{"compound": "Cs3Ag2Br", "space_group": "P4/mmm", "method": "HSE06", "cell volume per atom [Å³ per atom]": 45.5}
{"compound": "M-type LuTaO4", "space_group": "C2/c", "lab value": "LuTaO4 (P2/c): volume = 11.92 Å³/atom (diffraction)", "method": "r2SCAN", "cell volume per atom [Å³ per atom]": 11.8}
{"compound": "Hg2ZnSeTe2", "space_group": "I-4m2", "method": "Stillinger-Weber (force field)", "cell volume per atom [Å³ per atom]": 30.0}
{"compound": "Rb2SnCl6", "space_group": "R-3", "lab value": "Rb2SnCl6 (Fm-3m): volume = 28.94 Å³/atom (diffraction)", "method": "PET-OMat-S (machine-learned potential)", "cell volume per atom [Å³ per atom]": 31.8}
{"compound": "Al3BAs4", "space_group": "Amm2", "method": "revTPSS", "cell volume per atom [Å³ per atom]": 20.6}
{"compound": "Al8P4As3Sb", "space_group": "P3m1", "method": "SevenNet-0 (machine-learned potential)", "cell volume per atom [Å³ per atom]": 22.8}
{"compound": "Pb4CdS3Se2", "space_group": "I4mm", "method": "r2SCAN", "cell volume per atom [Å³ per atom]": 26.7}
{"compound": "Ba4P2O", "space_group": "Cmce", "system": "(001) biaxial strain, ε = +1%", "method": "r2SCAN+SOC", "cell volume per atom [Å³ per atom]": 32.2}
{"compound": "TiMoSi3C5", "space_group": "P3m1", "system": "(0001) biaxial strain, ε = +2%", "method": "PET-OMat-S (machine-learned potential)", "cell volume per atom [Å³ per atom]": 11.9}
{"compound": "Cu3Ag", "space_group": "I4/mmm", "method": "HSEsol", "cell volume per atom [Å³ per atom]": 12.9}
{"compound": "BaSbAsO6", "space_group": "P312", "system": "at 8 GPa", "method": "SevenNet-l3i5+D3(BJ) (machine-learned potential)", "cell volume per atom [Å³ per atom]": 13.9}
{"compound": "Rb5NaO2Te", "space_group": "P4/mmm", "method": "SevenNet-l3i5 (machine-learned potential)", "cell volume per atom [Å³ per atom]": 36.3}
{"compound": "Zn3CdSe4", "space_group": "P-43m", "method": "r2SCAN", "cell volume per atom [Å³ per atom]": 24.2}
{"compound": "AlAu", "space_group": "P-3m1", "system": "superlattice, 2/2 stacking", "method": "SCAN+rVV10", "cell volume per atom [Å³ per atom]": 16.8}
{"compound": "Sc6AlSnC2", "space_group": "Fm-3m", "method": "LDA", "cell volume per atom [Å³ per atom]": 17.3}
{"compound": "NaLi2P", "space_group": "R3m", "method": "HSE06", "cell volume per atom [Å³ per atom]": 19.3}
{"compound": "Bi2O2S", "space_group": "Pnnm", "method": "AM05", "cell volume per atom [Å³ per atom]": 17.5}
{"compound": "ScRh2NiB", "space_group": "P4/mmm", "system": "(110) biaxial strain, ε = +3%", "method": "r2SCAN", "cell volume per atom [Å³ per atom]": 13.5}
{"compound": "Y5N", "space_group": "C2/m", "method": "vdW-DF3-opt2", "cell volume per atom [Å³ per atom]": 25.8}
{"compound": "SrMg2ZnGa", "space_group": "I4mm", "method": "MS2", "cell volume per atom [Å³ per atom]": 24.0}
{"compound": "LaRh2Zn3", "space_group": "P6/mmm", "system": "+1% uniaxial strain parallel to [1-100]", "method": "r2SCAN", "cell volume per atom [Å³ per atom]": 17.5}
{"compound": "Ba4Pd4Te3Se", "space_group": "Imm2", "method": "SevenNet-0 (machine-learned potential)", "cell volume per atom [Å³ per atom]": 29.3}
{"compound": "Sr2BiSbO6", "space_group": "R-3", "system": "at 4 GPa", "method": "r2SCAN", "cell volume per atom [Å³ per atom]": 14.4}
{"compound": "LaAlGe", "space_group": "P-6m2", "lab value": "LaAlGe (I41md): volume = 23.23 Å³/atom (diffraction)", "method": "r2SCAN", "cell volume per atom [Å³ per atom]": 23.7}